First-principles data

| formula | space group | system | method | remark | result | experimental value |
|---|---|---|---|---|---|---|
| strontium aluminum niobate (Sr₂AlNbO₆) | Fm-3m, No. 225 | under biaxial strain of +1% in the (110) plane | DFT-PBEsol | - | strain energy 2.654 meV atom⁻¹; mean in-plane stress (negative in compression) 3.573 GPa | - |
| ScIr₂Ga | Fm-3m, No. 225 | under biaxial strain of -2% in the (110) plane | DFT-r2SCAN | - | average volume per atom 14.6 Å³ per atom | - |
| In2Ga2P3As | Cmm2 | on the lattice of In2Ga2P3Sb | DFT-HSE06 | - | theoretical electronic band gap 1.07 eV | - |
| PdPbF₆ | R-3m, No. 166 | - | DFT-PBEsol | - | relative permittivity ε_r (electronic contribution, averaged over directions) 3.914; long-wavelength index of refraction (isotropic average) 1.978 | - |
| Al4As3Bi | Amm2 | - | DFT-r2SCAN | - | compression modulus 65 GPa | - |
| PtAu | P6₃/mmc, No. 194 | - | SG4 | - | electronic density of states near the Fermi level (within about 0.2 eV) 0.599 states/eV per atom; mean Fermi speed 6.144 10⁵ m/s; E − E(CuPt-type) 17.36 meV atom⁻¹ | - |
| ordered ZnGa₀.₅Al₀.₅ | C2/m, No. 12 | - | DFT-r2SCAN | - | a-axis length 9.346 Å; lattice constant b 2.807 Å; unit-cell edge length c 4.789 Å; mass density 6.100 g/cc; nearest-neighbor distance averaged over all atoms 2.759 Å; angle between the a and c axes of the conventional cell 99.68 deg | - |
| Cs2GeP2 | Ibam | -2.4% biaxial strain in the (100) plane | PBEsol+D3 | - | strain energy 6.783 meV atom⁻¹; mean in-plane stress (negative in compression) -1.448 GPa | - |
| AgCuF₆ | P312, No. 149 | +2.4% [11-20]/[1-100] shear strain | DFT-HSE06 | without LO-TO splitting | highest phonon wavenumber at q = 0 (without LO–TO splitting) 528 cm^-1 | - |
| ZrVCr4 | F-43m | - | RPA@r²SCAN | - | formation energy -0.01 eV atom⁻¹ | - |
| CaPt₆B₂ | P6/mmm, No. 191 | - | DFT (LDA) | - | electronic density of states near the Fermi level (within about 0.2 eV) 0.290 states/eV per atom | - |
| As2OS2 | P4/nmm | - | r²SCAN+D3(BJ) | - | average volume per atom 16.6 Å³ per atom | - |
| Rb2MgGeO4 | I-4 | - | optPBE-vdW | - | effective mass of electrons 0.39 m_0 | - |
| Ba₂SeSI₂ | C2, No. 5 | - | BEEF-vdW | - | average volume per atom 40.1 Å³ per atom | - |
| BaCa₃BiTe₂Br | Immm, No. 71 | - | DFT-PBEsol | - | isotropic aggregate V_P 3.441 km/s; isotropic aggregate V_S 1.988 km/s; Debye temperature Θ_D from the average sound velocity 202.8 K | - |
| TaRu₅ | P4/mmm, No. 123 | - | DFT (LDA) | - | theoretical electronic band gap 0.00 eV | - |
| rubidium magnesium hydride (RbMgH₃) | R-3m, No. 166 | - | DFT-r2SCAN | - | static relative permittivity 7.6 | - |
| Cd₂HgSe₃ | Cc, No. 9 | under biaxial strain of -1.5% in the (001) plane | DFT-HSE06 | - | average volume per atom 28.7 Å³ per atom | - |
| Li₃HF₂ | Immm, No. 71 | - | DFT-PBEsol | - | average volume per atom 8.0 Å³ per atom | - |
| MoAl₄ | I4/m, No. 87 | - | DFT-HSE06 | - | lowest zone-centre optic mode frequency (negative when imaginary) 206.0 cm^-1 | - |
| NiCu₂Pt | P4/mmm, No. 123 | - | DFT (LDA) | without LO-TO splitting | highest phonon wavenumber at q = 0 (without LO–TO splitting) 261 cm^-1 | - |
| TiAg | P4/mmm, No. 123 | - | DFT-r2SCAN | - | lowest zone-centre optic mode frequency (negative when imaginary) 161.7 cm^-1 | - |
| Te4Sb3AsCl4 | Cm | -3% biaxial strain in the (001) plane, other dimensions held | rVV10 | without LO-TO splitting | highest phonon wavenumber at q = 0 (without LO–TO splitting) 203 cm^-1 | - |
| NaPt₂Se₃ | R-3m, No. 166 | - | SCAN | - | hole conductivity effective mass (directional harmonic mean) 0.646 m_0 | - |
| Cu₃AlNi₂ | P3m1, No. 156 | - | DFT (LDA) | - | electronic density of states near the Fermi level (within about 0.2 eV) 0.705 states/eV per atom; spin polarisation in the vicinity of the Fermi level -14.60 %; highest spin moment of any atom 0.173 μB | - |
| Ca₃SeC₃ | P-6m2, No. 187 | - | DFT-r2SCAN | - | hole conductivity effective mass (directional harmonic mean) 0.675 m_0 | - |
| ordered Ga₀.₂Al₀.₈As₀.₂Sb₀.₈ | R3m, No. 160 | under biaxial strain of -3% in the (0001) plane | DFT-HSE06 | - | theoretical minimum vertical band gap 0.591 eV; strain energy 21.09 meV atom⁻¹; mean in-plane stress (negative in compression) -4.191 GPa | - |
| VRh₂ | Cmcm, No. 63 | - | r²SCAN+rVV10 | - | formation energy -0.36 eV atom⁻¹ | - |
| ordered Cd₀.₂₅Zn₀.₇₅O | R3m, No. 160 | under biaxial strain of -2.4% in the (11-20) plane | r²SCAN+D3(BJ)-ATM | - | strain energy 8.169 meV atom⁻¹; mean in-plane stress (negative in compression) -4.068 GPa | - |
| CaSrGe | F-43m, No. 216 | - | DFT (LDA) | - | effective mass of electrons 0.51 m_0 | - |
| barium indate (Ba₂In₂O₅) | C2/m, No. 12 | - | DD-RSH-CAM | - | theoretical minimum vertical band gap 4.518 eV | Ba2In2O5 (Ima2): optical gap 2.94 eV (at an unstated temperature, by diffuse reflectance spectroscopy, on a polycrystal) |
| Rb2K2Na4SeS3 | I4mm | - | DFT-r2SCAN | doubtful | hole conductivity effective mass (directional harmonic mean) 1.484 m_0 | - |